Calculated properties

compound; symmetry; functional; result; measured
ordered In0.75Ga0.25P; P3m1; HSE06@PBE; calculated minimum direct band gap 1.126 eV; In0.75Ga0.25P (P63mc): band gap 1.6 eV (nanostructure, 10 K, photoluminescence assigned to band-to-band emission)
Mn2La2O7; Fd-3m; HSE03; magnetic moment 0.55 Bohr magnetons per atom; -